First-principles data

Formula; Space group; Case; Functional; Remark; Result; lab value
B6P; R-3m; at a pressure of 5 GPa; DFT-PBEsol; without LO-TO splitting; highest zone-center phonon 1090 cm⁻¹; -
PbFCl-type FLaSe; P4/nmm; -; DFT-PBEsol; -; lowest optical phonon at the zone centre (negative if imaginary) 80.93 cm⁻¹; -
CdGaZr6; Pm-3; -; SevenNet-l3i5 (machine-learned potential); -; volume 21.6 Å³ per atom; -
CuTaTiW; F-43m; -; PET-MAD-S 1.6 (machine-learned potential); -; bulk modulus 170 GPa; -
S5SeSn2Zr; Cm; -; DSH; -; calculated band gap 1.49 eV; -
Mg3Sb2; P-3m1; +1% uniaxial strain along [0001]; DFT-PBEsol; -; volume 26.0 Å³ per atom; unstrained Mg3Sb2 (P-3m1): volume = 26.18 Å³/atom (diffraction)
Al3Co2Cu; P4/mmm; same cell size and shape as AgCo2Al3; DFT-PBEsol; -; lowest optical phonon at the zone centre (negative if imaginary) 96.45 cm⁻¹; -
Ir4LaY; F-43m; -; DFT-PBEsol; -; formation energy -0.71 eV per atom; -